Sc5Ge2Te2 (space group Cmce) / r2SCAN+rVV10 / E$_{f}$ -1.12 eV atom⁻¹
stannite-type HgCu$_{2}$SiTe$_{4}$, temperature: 900, bands: hse06, carriers: electrons, doping: 19 / AMSET without the carriers' screening of phonons (r2SCAN's bands fitted to HSE06's, with spin-orbit coupling) / ratio of POP to total scattering rate for electrons in the pristine crystal at T = 900 K 81 % / electron POP scattering rate at 900 K (undoped crystal) 51.9 per ps / AMSET n-type conductivity at 900 K for n = 10¹⁹ cm⁻³ 186 S/cm / Seebeck coefficient calculated with AMSET at 900 K and an electron concentration of 10¹⁹ cm⁻³ -303 μV/K
C14 Laves phase BaNa$_{2}$ (space group P6$_{3}$/mmc) / DFT (r2SCAN) / calculated VBM–CBM gap 0.00 eV
BeHfSi (space group P6$_{3}$/mmc) / r2SCAN+rVV10 / atomic volume 13.9 Å^3/atom
Y4BS3 (space group Cmmm) / DFT (r2SCAN) / total magnetic moment per atom 0.00 μB per atom
CdTl$_{2}$GeTe$_{4}$ (space group I$\bar{4}$2m) / r2SCAN+rVV10 / theoretical density 7.24 g/cm^3 / energy above the lowest-energy combination of other phases -14 meV/atom / cohesive energy 2.84 eV atom⁻¹
Zr$_{3}$Ba$_{4}$O$_{10}$ (space group I4/mmm) / BSE on r2SCAN / O K-edge XLD 1.61 Mb / Bethe-Salpeter exciton binding energy E$_{b}$ of the first O 1s absorption peak 0.1 eV
indium(II) telluride (space group P6$_{3}$/mmc), temperature: 600, bands: hse06, doping: 19 / r2SCAN's bands fitted to HSE06's (with spin-orbit coupling) / bandgap of the input band structure (HSE06 with spin-orbit coupling, negative if the bands overlap) 0.70 eV
ZnBa$_{2}$Sb$_{2}$ (space group Ibam) / r2SCAN+rVV10 / shear modulus 20 GPa / Young's modulus 50 GPa
lead(II) metasilicate (space group P2/c) / r2SCAN0 / atomic volume 14.8 Å^3/atom [measured: volume = 14.93 Å³/atom (diffraction)]
Pd$_{3}$Ca$_{2}$O$_{8}$ (space group C2/m) / DFT (r2SCAN) / E$_{f}$ -1.44 eV atom⁻¹
GaDy (space group Cmcm) / DFT (r2SCAN) / atomic volume 23.6 Å^3/atom [measured: volume = 24.02 Å³/atom (diffraction)]